Cl6KTeTl [#131] | DFT-r2SCAN | calculated band gap 2.46 eV
SrCaZr2O6 [Imm2], at 5 GPa | DFT-PBE | calculated band gap 3.73 eV
wurtzite InP [P63mc] | DFT-HSE06 | calculated band gap 1.12 eV [experimental value: InP (P63mc): band gap = 1.42 eV (nanostructure, 300 K, photoluminescence)]
HfS2 [#186] | HSE06@PBE | calculated band gap 1.87 eV [experimental value: HfS2 (C6): band gap = 1.96 eV (indirect)]